Simulation summary

According to WC, PbSbS2Br (space group C2/m, No. 12) ([100] axis strained uniaxially by +2%) has an electron band mass of 0.29 m_0.
According to PBEsol, SnGe3Si2N8 (space group Imm2, No. 44) (under biaxial strain of +1% in the (001) plane) has an electron band mass of 0.24 m_0.
According to PBE, Ba2SrTi3O9 (space group Cmmm, No. 65) has an electron band mass of 0.60 m_0.
At the vdW-DF level, Sr2ZrHfO6 (space group Amm2, No. 38) shows an electron band mass of 0.61 m_0.
According to GLLB-SC, Li2NbBiO6 (space group R3, No. 146) has an electron band mass of 0.82 m_0.
According to PBE, Sr2CaHf2O7 (space group I4mm, No. 107) (at 3 GPa) has an electron band mass of 0.51 m_0.
At the LAK level, Mg2Zn2S3Se (space group P3m1, No. 156) (remark: doubtful: the cell isn't fully relaxed) shows an electron band mass of 0.24 m_0.
At the r2SCAN level, HfSnO4 (space group I41/a) shows an electron band mass of 0.41 m_0.
According to r²SCAN+rVV10, In2ScAlN4 (space group Cm, No. 8) ([100] axis strained uniaxially by +1%) has an electron band mass of 0.21 m_0.
According to PBE, HfTiZr2O8 (space group P-42m, No. 111) ([001] axis strained uniaxially by +1.5%) (remark: doubtful) has an electron band mass of 2.34 m_0.
According to LDA, In6GaAlN8 (space group P3m1) (-1.5% biaxial strain in the (0001) plane) has an electron band mass of 0.07 m_0.
At the RPBE level, Ca2AlTaO6 (space group I4/m, No. 87) (at 4 GPa) shows an electron band mass of 1.26 m_0.
In experiments on unstrained CdGa2Se4 (I-4), the electron mass is 0.14 m_e (single crystal, 13 K, analysis of measured exciton spectra). According to rSCAN, defect chalcopyrite cadmium gallium selenide (under biaxial strain of -1% in the (001) plane) has an electron band mass of 0.16 m_0.
At the PBE+U level, KScHf2O6 (space group Amm2, No. 38) (remark: doubtful) shows an electron band mass of 2.05 m_0.
At the LDA level, MoW3S8 (space group Imm2) (-3% biaxial strain in the (010) plane, other dimensions held) (remark: doubtful) shows an electron band mass of 0.40 m_0.
At the r2SCAN level, Rb2Co3S4 (space group Fmmm, No. 69) shows an electron band mass of 1.10 m_0.
At the LDA level, AlB5N6 (space group Amm2, No. 38) shows an electron band mass of 0.62 m_0.
At the LDA level, ordered In0.75Ga0.25S (space group P3m1, No. 156) shows an electron band mass of 0.12 m_0.
At the PBE level, In2GaAlP4 (space group P-4m2, No. 115) shows an electron band mass of 0.10 m_0.
According to PBEsol+U, Mn2TiMoO7 (space group Cm, No. 8) (remark: doubtful) has an electron band mass of 2.21 m_0.
According to PBEsol, WHfSi2O8 (space group Imm2, No. 44) (under biaxial strain of -1% in the (001) plane) (remark: doubtful: the gap is so narrow that the bands may be inverted) has an electron band mass of 1.57 m_0.
According to PBEsol, NaAlTe2 (space group I4/mcm) (+4.5% uniaxial strain along [100], other dimensions held) has an electron band mass of 0.29 m_0.
At the LDA level, 2H-copper gallium oxide (space group P63/mmc, No. 194) (under biaxial strain of +1% in the (11-20) plane) shows an electron band mass of 0.47 m_0.
According to PBEsol, InGaPAs (space group P-4m2) (-0.75% biaxial strain in the (001) plane) has an electron band mass of 0.03 m_0.